formula, symmetry, case, expt., functional, result
BSe, -, sheet, -, N12-SX, calculated band gap 3.6 eV
Y2Si3Ge3, C2/m, 2 + 2 superlattice, -, HSE, formation energy from the elements -0.4 eV atom⁻¹
Hf₄InGaC₂, "P3̄m1, trigonal", 3/3 superlattice, -, r²SCAN, formation energy from the elements -0.8 eV atom⁻¹
ZrPd₂Zn, "P6₃/mmc, hexagonal", -, -, PET-OMAD-S (machine-learned potential), VRH shear modulus G 41.89 GPa; Young's modulus E in the Hill approximation 114.5 GPa; stiffness matrix element C11 206.7 GPa; stiffness matrix element C12 120.0 GPa; stiffness matrix element C13 98.78 GPa; stiffness matrix element C33 240.6 GPa
ZrMnZn3Hg, R3m, -, -, GGA-PBEsol, V/N 16 Å³/atom
NbMoC₂, "P6₃/mmc, hexagonal", -, -, TM, formation energy from the elements -0.1 eV atom⁻¹
Fe₂CoGa, "F4̄3m, cubic", -, Fe2CoGa (Fm-3m): volume = 11.99 Å³/atom (diffraction), GGA-PBEsol, V/N 11 Å³/atom
SrCu₂O₂, "I4₁/amd, tetragonal", -, -, optB88-vdW, hole conductivity effective mass (directional harmonic mean) 0.807 m_0